DFT results

We ran r2SCAN on a neutral Al vacancy (next to 1 Ir, 3 Mo and 6 Ru) in MoRu2Ir2Al4 in P3m1 (36-atom cell) and found that its density of states within about 0.4 eV of the Fermi level is 0.588 states/eV per atom.

When a neutral platinum monovacancy (V_Pt) in PtSiZr in Pnma (24-atom cell, μi = μi(pure element)) is calculated with PBE, the defect formation energy is 3.1 eV.

When substitutional indium on the lead site (In_Pb) in alpha-F2Pb in Pnma (1/8 substitution) is calculated with PBE (remark: doubtful: it includes the strain energy of another functional's geometry), the substitution energy is 1.3 eV.

We ran PBE0 on substitutional indium on the cadmium site (In_Cd) in wurtzite CdTe in P63mc (1/18 substitution) and found that its net spin moment of the cell is 0.997 μB and its largest spin moment on one atom is 0.121 μB.

When substitutional silicon on the gallium site (Si_Ga) (next to 6 Gd and 3 Mg) in GaGdMg in P-62m (16.7% Si doping) is calculated with PBEsol (remark: doubtful), the density of states within about 0.4 eV of the Fermi level is 0.666 states/eV per atom and the spin polarisation near the Fermi level is -33.18 %.

We ran PBE on BiIn in F-43m and found that its lattice constant a is 6.857 Å, its density is 6.670 g/cm³, its mean distance to the nearest neighbour is 2.969 Å and its shortest distance between two atoms is 2.969 Å.

When a (100) surface slab of O2Zr (approx. thickness 8 Å, Se instead of the outermost O) is calculated with PBEsol, the ionization energy is 6.4 eV.

When a sheet of Zn3CdCl8 in R-3m (2 layers) is calculated with r2SCAN+D3(BJ), the calculated band gap is 4.9 eV.

When C3Si4Sn in Cm is calculated with r2SCAN, the density of states within about 0.4 eV of the Fermi level is 0.137 states/eV per atom.

We ran PET-MAD-S 1.6 (machine-learned potential) on the full-Heusler GeLiPd2(110) surface (thickness t = 8.5 Å) and found that its surface energy is 0.9 J/m2.

When the MoPt2-type Pt2V(010) surface in Immm (thickness t = 7.6 Å) is calculated with PBEsol (remark: doubtful: it includes the strain energy of another functional's geometry), the surface energy is 3.0 J/m2.

We ran PBE on substitutional gold on the cobalt site (Au_Co) in CoNi2Si6 in P-3m1 (1/4 substitution) and found that its density of states within about 0.4 eV of the Fermi level is 0.272 states/eV per atom.

When the ordered Cd0.5Hg0.5S(11-20) surface in R3m (thickness t = 8.4 Å) is calculated with PBE, the electron affinity is 4.7 eV.

When substitutional yttrium on the hafnium site (Y_Hf) in β-HfIN (1/8 substitution) is calculated with PBE+D3(BJ), the substitution energy is 0.4 eV.

We ran PBE on a (110) surface slab of AuPt (approx. thickness 8 Å, Ti instead of the outermost Au) and found that its calculated band gap is 0.0 eV.

We ran MACE-MPA-0 (machine-learned potential) on the NiPdSi2(001) surface in P21/m (thickness t = 5.8 Å) and found that its surface energy is 1.5 J/m2.

When a neutral oxygen monovacancy (V_O) (site 8 of 8) in Al2NbO8Ta in Cm (36-atom cell, μi = μi(pure element)) is calculated with LDA (remark: doubtful: it includes the strain energy of another functional's geometry), the defect formation energy is 7.2 eV.

We ran HSE06@PBE on SnSiO4 in Pmn21 and found that its calculated band gap is 3.9 eV.

When bulk Re (P63/mmc) is measured, the band gap is 0 eV (a metal, no gap). We ran PBEsol on the hcp Re(11-20) surface in P63/mmc (thickness t = 9.7 Å) and found that its calculated band gap is 0.0 eV.

We ran PBEsol on B2Te5 in I4/m and found that its calculated widest gap near the Fermi level is 0.811 eV and its calculated gap between filled and empty levels is 0.811 eV.

When a neutral silicon-on-germanium antisite defect (Si_Ge) in ordered TiSi0.5Ge0.5 in C2/m (biaxially strained by +2.4% in the (001) plane (ordered-cell indices), supercell of 36 atoms, chemical potentials of the pure elements) is calculated with PBE, the defect formation energy is -0.2 eV.

Experiment gives CCaO3 (Pnma) a volume of 11.35 Å³/atom (diffraction). We ran r2SCAN on CCaO3 in Pnma and found that its volume is 12 Å³/atom.

We ran PBE+D3(BJ) on the In3Sr(0001) surface in P63/mmc (thickness t = 5.0 Å) and found that its work function is 3.4 eV.

When the (100) surface of Ni2GeSi in Pmn21 (6.8 Å film) is calculated with PBE, the surface energy is 1.6 J/m2.